crystal	symmetry	system	method	remark	result	observed
ordered MgS0.875Se0.125	P3m1, no. 156	-	GGA-PBE	-	calculated largest gap near E_F 2.900 eV; calculated HOMO-LUMO gap 2.900 eV	-
(0001) Ag surface	R-3m, no. 166	slab thickness = 4.7 Å	SCC-DFTB (tight binding)	-	calculated energy band gap 0.00 eV	bulk Ag (Fm-3m): band gap = 0 eV (a metal, no gap)
AlBP2	C2/m, no. 12	germanium dopant on a phosphorus site (next to 1 B), Ge doping level: 25%	revPBE+D3(BJ)	doubtful	D(E) averaged from about 0.4 eV below to about 0.4 eV above E_F 0.116 states/eV per atom	-
ordered GaAs0.75P0.25	P-43m, no. 215	silicon dopant on a gallium site, on 1 of 16 sublattice sites	GGA-PBE	-	cell parameter a 5.694 Å; doped-site bond distance d_avg, averaged over the 4 nearest neighbours 2.402 Å; relative change in volume per atom 0.345 %	-